Simulation summary

We ran r2SCAN on In$_3$Sn (Cmmm, orthorhombic) (remark: without LO-TO splitting) and found that its highest Γ-point phonon frequency is 109 cm^-1.

When TiSiO$_4$ (P2, monoclinic) is calculated with rigid-ion Morse (force field), the average volume per atom is 15.5 Å³ per atom.

When ordered Ge$_{0.25}$Si$_{0.75}$ (C2, monoclinic) (biaxial ε$_∥$ = -1.5%, (001) plane) is calculated with Tersoff (force field), the ΔE vs. the undeformed cell is 4.764 meV/atom and the average in-plane stress (tensile positive) is -2.395 GPa.

Experiment gives unstrained PtO2 (α, P-3m1) a highest zone-centre phonon of 560 cm⁻¹ (Eg, highest of Raman-active modes only, Raman scattering). When CdI2-type PtO$_2$ (biaxial ε$_∥$ = +3.6%, (0001) plane) is calculated with PET-MAD-S 1.6+D3(BJ) (machine-learned potential) (remark: without LO-TO splitting), the highest Γ-point phonon frequency is 539 cm^-1.

When Al4As3Sb (Amm2) is calculated with PBE, the electron band mass is 0.11 m_e.

When TiZr3O8 (I4/mmm) (at 2 GPa) is calculated with HSE06, the calculated smallest direct gap is 3.344 eV.

We ran PBE on La2FeVO6 (P4/mmm) and found that its magnetic moment per atom is 0.47 μB per atom.

We ran r2SCAN+SOC on Pd5Ge2Si3 (C2/m) (remark: doubtful: the average over energy may be far from the value at the Fermi level itself, and can even change the other way) and found that its electronic DOS in a window of about ±0.2 eV centered on the Fermi energy is 0.306 states/eV per atom.

When KBiZr2O6 (P4/mmm) is calculated with HSE03, the calculated smallest direct gap is 3.820 eV.

When VCr$_2$Re$_9$B$_4$ (Amm2, orthorhombic) is calculated with PBE, the magnetic moment per atom is 0.00 μB per atom.

We ran TPSS on VWS3Se (P3m1) and found that its electronic DOS in a window of about ±0.2 eV centered on the Fermi energy is 0.211 states/eV per atom, its spin polarization near the Fermi level is -34.15 % and its highest spin moment of any atom is 0.770 μB.

We ran PBEsol on antiperovskite Ca$_3$SnO (remark: without LO-TO splitting) and found that its highest Γ-point phonon frequency is 297 cm^-1.

We ran SevenNet-0 (machine-learned potential) on LiHf$_5$ (P-62m, hexagonal) and found that its lowest q = 0 optical phonon frequency ν$_{opt}$ (minus sign if imaginary) is 47.79 cm^-1.

In the lab, GeO2 (P42/mnm) shows a volume of 9.26 Å³/atom (diffraction). When α-PbO2-type GeO$_2$ (Pbcn, orthorhombic) is calculated with rigid-ion Morse (force field), the average volume per atom is 9.3 Å³ per atom.

When NaY$_3$S$_3$TeSe (P-6, hexagonal) is calculated with PBEsol, the average volume per atom is 37.4 Å³ per atom.

We ran PBEsol on ordered AlIn$_{0.5}$Ga$_{0.5}$O$_3$ (P-6m2, hexagonal) and found that its density is 5.099 g/cm³, its mean NN distance is 1.975 Å, its lattice parameter a is 3.251 Å, its lattice parameter c is 11.90 Å and its ⟨d$_{NN}$⟩ (Al site, 6-fold coordination) is 2.070 Å.

We ran TPSS on B$_6$N$_5$P (Cm, monoclinic) (remark: doubtful: it includes the strain energy of another functional's geometry) and found that its E$_{form}$ is -0.82 eV atom⁻¹.

We ran PBEsol on W$_7$Ru (P-4m2, tetragonal) and found that its density is 18.39 g/cm³, its mean NN distance is 2.569 Å, its lattice parameter a is 4.994 Å, its lattice parameter c is 5.025 Å and its ⟨d$_{NN}$⟩ (Ru site, 14-fold coordination) is 2.911 Å.

We ran PET-MAD-S 1.6 (machine-learned potential) on MoSiC$_2$ (P3m1, trigonal) and found that its lowest q = 0 optical phonon frequency ν$_{opt}$ (minus sign if imaginary) is 76.93 cm^-1.

When W$_2$Ga$_3$ (P4/m, tetragonal) is calculated with PET-OMat-S (machine-learned potential), the lowest q = 0 optical phonon frequency ν$_{opt}$ (minus sign if imaginary) is 56.09 cm^-1.

Experimentally, unstrained ZnSe (wurtzite, P63mc) has a band gap of 2.8 eV (0 K, direct). We ran PBE on wurtzite ZnSe (P63mc) (+3% biaxial strain in the (0001) plane) and found that its calculated band gap is 0.98 eV.

We ran PBE on RhCo$_3$ (Pmm2, orthorhombic) (under uniaxial strain of -1.5% in the [001] direction) and found that its magnetic moment per atom is 1.42 μB per atom.

We ran vdW-DF-cx on ordered W$_{0.5}$Mo$_{0.5}$CoAl$_2$ (Pmm2, orthorhombic) (biaxial ε$_∥$ = -1%, (001) plane) (remark: not the ground state) and found that its electronic DOS in a window of about ±0.2 eV centered on the Fermi energy is 0.799 states/eV per atom, its spin polarization near the Fermi level is 4.00 % and its highest spin moment of any atom is 0.394 μB.

When CrWN2 (P-3m1) is calculated with PET-OMat-S (machine-learned potential) (remark: without LO-TO splitting), the highest Γ-point phonon frequency is 608 cm^-1.

When SrTiO3 (Pm-3m) is measured, the smallest direct gap is 3.85 eV (spectroscopic ellipsometry at room temperature). We ran r2SCAN on SrTiO$_3$ (P4mm, tetragonal) and found that its calculated smallest direct gap is 2.717 eV.

We ran PBE on Co3Al (P-3m1) (-2% uniaxial strain along [11-20]) and found that its lattice parameter a is 2.595 Å, its lattice parameter c is 7.962 Å, its density is 7.393 g/cm³, its mean NN distance is 2.469 Å, its shortest bond length from Al to its first coordination sphere is 2.507 Å and its first-shell Al bond distance (max.) is 2.595 Å.

We ran r2SCAN on CuCo$_3$ (P-6m2, hexagonal) and found that its electronic DOS in a window of about ±0.2 eV centered on the Fermi energy is 0.850 states/eV per atom, its ⟨v$_F$⟩ is 3.253 10⁵ m/s, its spin polarization near the Fermi level is -69.20 % and its highest spin moment of any atom is 1.850 μB.

When GaB$_4$N$_5$ (R3m, rhombohedral) (biaxial ε$_∥$ = +2%, (10-10) plane) is calculated with PBEsol, the orientationally averaged effective hole mass (harmonic average) is 0.877 m_e, the ΔE vs. the undeformed cell is 13.07 meV/atom and the average in-plane stress (tensile positive) is 15.06 GPa.

When CuAu-type Ga$_{0.5}$In$_{0.5}$As (+1% (001) biaxial strain, out-of-plane dimension fixed) is calculated with PBEsol (remark: without LO-TO splitting), the highest Γ-point phonon frequency is 229 cm^-1.

When WCr2B3 (Amm2) (+2% biaxial strain in the (001) plane, other dimensions held) is calculated with PBEsol, the electronic DOS in a window of about ±0.4 eV centered on the Fermi energy is 0.687 states/eV per atom, the ΔE vs. the undeformed cell is 16.12 meV/atom and the average in-plane stress (tensile positive) is 13.96 GPa.

When AlN (F-43m) is measured, the highest zone-centre phonon is 646 cm⁻¹ (film, infrared spectroscopic ellipsometry). We ran r2SCAN on wurtzite AlN (P63mc) (+1.6% uniaxial strain along [0001]) (remark: without LO-TO splitting) and found that its highest Γ-point phonon frequency is 733 cm^-1.

We ran LDA on ordered MoS$_{0.5}$Se$_{1.5}$ (P3m1, trigonal) (biaxial ε$_∥$ = -0.75%, (0001) plane) and found that its ΔE vs. the undeformed cell is 1.732 meV/atom and its average in-plane stress (tensile positive) is -1.886 GPa.